{"formula": "chalcopyrite copper gallium selenide (1 1 0)", "case": "8.0 Å thick film", "xc": "HSEsol", "calculated energy band gap [eV]": 1.97, "measured": "bulk CuGaSe2 (chalcopyrite, I-42d): band gap 1.65 eV (direct)"}
{"formula": "Al8C4S3O", "sg": "R3m", "xc": "hybrid DFT (HSE06)", "calculated energy band gap [eV]": 1.23}
{"formula": "Sn2GeSi3N8", "sg": "R3m, rhombohedral", "xc": "DFT-PBEsol", "calculated energy band gap [eV]": 1.45}
{"formula": "WGe2", "sg": "I4/mmm", "case": "(001) surface, 8.2 Å film", "xc": "PW91", "calculated energy band gap [eV]": 0.00}
{"formula": "Ta2NbGe6", "case": "(001) surface slab, approximately 14 Å in thickness, {0001}-oriented in the parent hexagonal frame, hafnium in place of the outermost tantalum", "xc": "optB86b-vdW", "calculated energy band gap [eV]": 0.00}
{"formula": "zinc-blende boron monophosphide", "sg": "F-43m, cubic", "xc": "HSE06@PBE", "calculated energy band gap [eV]": 1.98, "measured": "band gap 2.0 eV (zinc blende)"}
{"formula": "AlBN2 (11-20)", "sg": "P3m1, trigonal", "case": "4.3 Å thick film", "xc": "HSE06@PBE", "calculated energy band gap [eV]": 3.19}
{"formula": "MgAg3", "sg": "I4/mmm", "case": "(100) surface, 4.1 Å film", "xc": "DFT-PBE", "calculated energy band gap [eV]": 0.00}
{"formula": "CdSnPAs", "sg": "R3m", "case": "(11-20) surface, 4.2 Å film", "xc": "DFT-PBEsol", "calculated energy band gap [eV]": 1.22}
{"formula": "Cd3Te2Se", "sg": "Cm, monoclinic", "xc": "HSE06@PBE", "calculated energy band gap [eV]": 1.04}
{"formula": "thorite (thorium orthosilicate)", "case": "(1 1 0) surface, 10.1 Å thick film", "xc": "DFT (r2SCAN)", "calculated energy band gap [eV]": 4.74}
{"formula": "In6Se5S", "sg": "Cm", "case": "sheet, 1 layer", "xc": "PBE0@PBE", "calculated energy band gap [eV]": 3.02}
{"formula": "TiWO4 (1 0 0)", "sg": "I-4m2, tetragonal", "case": "7.8 Å thick film", "xc": "r2SCAN+SOC", "calculated energy band gap [eV]": 0.00}
{"formula": "Ga3PAsSb", "sg": "P3m1, trigonal", "xc": "DFT (r2SCAN)", "remark": "doubtful: the gap is so narrow that the bands may be crossed or inverted", "calculated energy band gap [eV]": 0.12}
{"formula": "InGa3Al4P6As2", "sg": "Pm", "xc": "HSE06@PBE", "calculated energy band gap [eV]": 1.93}
{"formula": "PdCu5 (1 0 0)", "sg": "C2/m, monoclinic", "case": "6.3 Å thick film", "xc": "DFT-PBEsol", "calculated energy band gap [eV]": 0.00}
{"formula": "CdHgSSe", "sg": "P3m1", "case": "(11-20) surface, 4.2 Å film", "xc": "hybrid DFT (HSE06)", "calculated energy band gap [eV]": 2.77}
{"formula": "zirconium", "case": "(10-11) surface slab, ca. 10 Å thick", "xc": "revPBE", "calculated energy band gap [eV]": 0.00}
{"formula": "ScIn2N3", "sg": "Cc, monoclinic", "xc": "DFT-PBE", "calculated energy band gap [eV]": 1.25}
{"formula": "CdZn2S3", "sg": "I-4m2", "case": "(100) surface, 3.9 Å film", "xc": "HSE06@PBE", "calculated energy band gap [eV]": 3.39}
{"formula": "Al2NP (11-20)", "sg": "R3m, rhombohedral", "case": "3.5 Å thick film", "xc": "rSCAN", "calculated energy band gap [eV]": 3.08}
{"formula": "Ta2NbPC2", "sg": "Pm, monoclinic", "xc": "DFT (LDA)", "calculated energy band gap [eV]": 0.00}
{"formula": "Li2HCl (10-10)", "sg": "R-3m, rhombohedral", "case": "5.8 Å thick film", "xc": "PBE+D3(BJ)", "calculated energy band gap [eV]": 4.08}
{"formula": "3R-molybdenum(IV) telluride", "case": "atomically thin sheet, 2-layer-thick film", "xc": "DFT (LDA)", "calculated energy band gap [eV]": 0.99, "measured": "MoTe2 (2H, P63/mmc): optical gap 0.96 eV (few layers, film, 3 layers, 8 K, FTIR transmittance)"}